formula, space group, system, theory, remark, result, expt.
SnGe₃Se₂Te₂, No. 8, -, PBEsol, -, lattice constant a 13.88 Å; lattice constant b 4.119 Å; lattice constant c 7.150 Å; density 6.181 g/cm³; mean distance to the nearest neighbour 2.761 Å; β of the conventional cell 99.66 °, -
BeCdSeTe, No. 25, (100)-plane biaxial strain: +0.5%, HSE06, without LO-TO splitting, highest zone-center phonon frequency 467 cm-1, -
In₂Ge₂Ga₂Te₃Se₃, No. 38, -, HSE06, -, volume 25.6 Å³/atom, -
BaNb2O6, C2/m, -1.6% uniaxial strain along [001], GW (G₀W₀@r2SCAN), -, calculated band gap 5.45 eV, "unstrained BaNb2O6 (C2221): band gap 3.84 eV (powder, diffuse reflectance)"
YSc2GaC, P4/mmm, -, SevenNet-l3i5 (machine-learned potential), -, lowest optical phonon at the zone centre (negative if imaginary) 74.67 cm⁻¹, -
Mg4Pd6SbAs, C2/m, -, LDA, -, density of states within about 0.4 eV of the Fermi level 0.343 states/eV per atom, -
Sr2Cu, Fm-3m, -, r2SCAN, -, formation energy 0.12 eV/atom, -
LiRhS₂, No. 164, -, LDA, -, calculated smallest direct gap 1.015 eV, -
YInS₂, No. 166, -, SevenNet-l3i5 (machine-learned potential), -, formation energy -1.39 eV/atom, -
Ir₄SbAs₃Te₄, No. 8, -, HSE06, -, formation energy -0.59 eV/atom, -
CrIr₃, No. 221, (110)-plane biaxial strain: -1.5%, LAK, -, net magnetic moment 0.33 μB/atom, -
BaScLiSSe₂, No. 63, (100)-plane biaxial strain: -1%, PBEsol, -, calculated smallest direct gap 1.362 eV, -
BaIn₂O₄, No. 227, -, HSE06, -, calculated band gap 3.07 eV, "BaIn2O4 (monoclinic, P21/c): band gap 2.8 eV (powder, diffuse reflectance)"
Li2Mg2SbAs, P4mm, -, PBEsol, -, calculated band gap 0.65 eV, -
Ra₂ZnTeO₆, No. 225, -, HISS, -, mean electron effective mass 0.26 m_e, -
CuGeAsTe, No. 160, -, r2SCAN, "metallic, and in good metals electrons carry most of the heat; the lattice part leaves out scattering by electrons, so may be too high", electronic thermal conductivity by Wiedemann Franz at 300 K 15.00 W/(m K); lowest optical phonon at the zone centre (negative if imaginary) 49.31 cm⁻¹; mean lattice thermal conductivity at 300 K 12.20 W/(m K); lattice thermal conductivity across the c axis at 300 K 12.45 W/(m K); lattice thermal conductivity along the c axis at 300 K 11.70 W/(m K); mean lattice thermal conductivity at 300 K with a single isotope of each element 12.60 W/(m K), -
Na₃SH, No. 221, -, SCAN+rVV10, -, formation energy -0.86 eV/atom, -
H6O2ICl, R3m, -1% biaxial strain in the (0001) plane, r2SCAN+D3(BJ), -, lowest optical phonon at the zone centre (negative if imaginary) 68.75 cm⁻¹, -
lithium monosilicide (LiSi), No. 156, -, HSE06+D3(BJ), -, density of states within about 0.2 eV of the Fermi level 0.060 states/eV per atom, -
TeS, P1, -, PBEsol, -, lattice constant a 4.061 Å; lattice constant b 4.179 Å; lattice constant c 10.49 Å; density 5.074 g/cm³; mean distance to the nearest neighbour 2.382 Å; shortest distance from Te to its first shell of neighbours 2.506 Å, -
Ba₂AuO₂Br, No. 166, -, PET-OMAD-S (machine-learned potential), -, lowest optical phonon at the zone centre (negative if imaginary) 38.50 cm⁻¹; mean lattice thermal conductivity at 300 K 2.115 W/(m K); lattice thermal conductivity across the c axis at 300 K 2.305 W/(m K); lattice thermal conductivity along the c axis at 300 K 1.734 W/(m K); mean lattice thermal conductivity at 300 K with a single isotope of each element 2.121 W/(m K), -
α-potassium bifluoride, -, -, r2SCAN+D3(BJ), -, static dielectric constant 5.9, -
CsRb2InBr3Cl, Pm, +0.8% biaxial strain in the (001) plane, SevenNet-l3i5 (machine-learned potential), -, volume 42.5 Å³/atom, -
TiGeO4, I-4m2, on the lattice of TiSnO4, PBEsol, -, lowest optical phonon at the zone centre (negative if imaginary) 138.1 cm⁻¹; mean electronic relative permittivity 5.795; long-wavelength refractive index (mean over directions) 2.407; birefringence (extraordinary less ordinary index) 0.053, -
zinc-blende boron phosphide, -, (111)-plane biaxial strain: -2.4%, GW (G₀W₀@PBE), -, calculated smallest direct gap 3.862 eV, "BP (F-43m): smallest direct gap 4.25 eV (film, photo- and electroreflectance)"
gallium niobate (GaNbO₄), No. 216, -, optB88-vdW, doubtful, hole mass (harmonic mean over directions) 3.735 m_e, -
K₂GeBr₄, No. 12, -, r2SCAN+D3(BJ), -, mean electronic relative permittivity 3.727; long-wavelength refractive index (mean over directions) 1.931, -
Rb2NaZrOF5, I4mm, -, LDA, -, mean electron effective mass 4.65 m_e, -
MgLa₂GeO₆, No. 148, -, r2SCAN, -, lowest optical phonon at the zone centre (negative if imaginary) 42.44 cm⁻¹, -
MoWSe₄, No. 187, -, HSE06+D3(BJ), -, calculated smallest direct gap 1.861 eV, "MoWSe4 (alloy, P63/mmc): smallest direct gap 1.56 eV (optical absorption at room temperature)"
NaAgGa2O4, R-3m, 1 + 1 superlattice, MACE-MPA-0 (machine-learned potential), -, formation energy -1.53 eV/atom, -
titanium trisulfide (TiS₃), No. 63, (010)-plane biaxial strain: -1.5%, r2SCAN+D3(BJ), -, lattice constant a 4.899 Å; lattice constant b 17.78 Å; lattice constant c 3.349 Å; density 3.279 g/cm³; mean distance to the nearest neighbour 2.239 Å; shortest distance from S to its first shell of neighbours 2.033 Å, unstrained TiS3 (P21/m): density 3.22 g/cm³ (pycnometry)